When FeB-type TiB is calculated with PET-OMAD-S (machine-learned potential), the B0 is 186 GPa.
As measured, Pt3In (Pm-3m) has a volume of 15.86 Å³/atom (diffraction). We ran LDA on L12 Pt₃In in Pm3̄m and found that its average volume per atom is 15.7 Å³/atom.